First-principles data

formula	symmetry	case	functional	result	observed
HfN (hafnium(III) nitride)	P63/mmc, No. 194	-	MS2	E_f -1.48 eV/atom	HfN (cubic, Fm-3m): formation enthalpy -88.24 kcal/mol
IrPbPAs	P3m1, No. 156	-	LAK	theoretical band gap Eg 0.00 eV	-
TaOSe	Cmmm, No. 65	-	DFT (PBE)	compression modulus 152 GPa	-
HfTi3O8	P-4m2	-	GW (G0W0 from PBE)	theoretical band gap Eg 3.71 eV	-
Ni3PtGeSi3	Pm, No. 6	-	SevenNet-l3i5 (machine-learned potential)	Voigt–Reuss–Hill shear modulus 47.80 GPa; E_VRH 130.1 GPa; Poisson's ratio (Hill) 0.361; longitudinal sound velocity vl (polycrystalline) 5.160 km/s; transverse sound velocity vt of the polycrystalline aggregate 2.406 km/s; Debye temperature from elastic constants 340.6 K	-
rock-salt aluminium antimonide	Fm-3m, No. 225	P = 0.5 GPa	PET-OMat-S (machine-learned potential)	average volume per atom 23.6 Å3/atom	AlSb (F-43m) at ambient pressure: volume 28.86 Å³/atom (diffraction)
Pb2AgCsBr6	P4/mmm, No. 123	-	PET-OMAD-S (machine-learned potential)	average volume per atom 38.7 Å3/atom	-
GeSi3	P3m1, No. 156	P = 1 GPa	B3LYP	theoretical min. direct gap 2.024 eV	-